Simulation summary

* ordered SnS1.5Te0.5 (No. 46): GGA-PBE V/N 26.7 A^3/atom
* LiInSe2 (Pna21): PBE+rVV10L V/N 26.6 A^3/atom
* ordered CdZr0.5Ti0.5O3 (No. 146): GGA-PBEsol V/N 12.4 A^3/atom
* Sn5MgO6 (tin magnesium oxide) (No. 99), (001) in-plane biaxial strain of +0.8%: LDA V/N 16.9 A^3/atom
* InS (F-43m): PBE+D3(BJ) V/N 30.1 A^3/atom; vs measured: InS (Pnnm): volume 23.29 Å³/atom (diffraction)
* B8N7P (Cm), -1.6% uniaxial strain along [100]: PET-MAD-S 1.6 (machine-learned potential) V/N 6.4 A^3/atom
* Sr2ZrRuO6 (strontium zirconium ruthenium oxide) (No. 12), ε_[100] = -0.75%, uniaxial: MACE-MPA-0 (machine-learned potential) V/N 13.4 A^3/atom
* InGaO3 (indium gallium oxide) (No. 161): MACE-MPA-0 (machine-learned potential) V/N 11.4 A^3/atom; vs measured: InGaO3 (P63/mmc): volume 11.42 Å³/atom (diffraction)
* intermetallic Co6PtPd (No. 123): SevenNet-0 (machine-learned potential) V/N 12.1 A^3/atom
* NaBrF6 (No. 148): SevenNet-l3i5 (machine-learned potential) V/N 14.1 A^3/atom
* intermetallic Li2Al4PtNi (No. 166): PET-OMat-S (machine-learned potential) V/N 13.4 A^3/atom
* ordered Cd0.8Zn0.2Se (No. 119), ε_[001] = +1.6%, uniaxial: r²SCAN V/N 27.7 A^3/atom
* HfZr2Ti3N6 (hafnium zirconium titanium nitride) (No. 8): r²SCAN V/N 10.8 A^3/atom
* RuCoSi2 (ruthenium cobalt silicide) (No. 123), (001) in-plane biaxial strain of -1.5%: GGA-PBEsol V/N 11.2 A^3/atom
* ordered WS0.75Se1.25 (No. 156), P3m1 ordering, 10% unlike pairs: GFN1-xTB (tight binding) V/N 18.1 A^3/atom
* ordered Ge0.2Si0.8 (No. 12): PET-OMat-S (machine-learned potential) V/N 21.0 A^3/atom
* B2 TiCo: SevenNet-0 (machine-learned potential) V/N 13.2 A^3/atom
* ZrRuN2 (zirconium ruthenium nitride) (No. 166), (0001) in-plane biaxial strain of -2%: PET-OMAD-S+D3(BJ) (machine-learned potential) V/N 9.9 A^3/atom
* intermetallic CoNi2Cu2 (No. 160), (0001) in-plane biaxial strain of -0.5%: GGA-PBEsol V/N 10.6 A^3/atom
* alpha-germanium telluride: PET-OMat-S (machine-learned potential) V/N 28.3 A^3/atom; vs measured: GeTe (Fm-3m): volume 27.16 Å³/atom (diffraction)
* ordered GaP0.5As0.5 (No. 156): LDA V/N 21.2 A^3/atom
* Co6TiSiGe5 (No. 183), ε_[0001] = -1.5%, uniaxial: GGA-PBEsol V/N 12.2 A^3/atom
* Co3NiSi8 (cobalt nickel silicide) (No. 139): SCAN V/N 12.5 A^3/atom
* MgCoO2 (magnesium cobalt oxide) (No. 8): rigid-ion Morse (force field) (remark: not the ground state) V/N 12.0 A^3/atom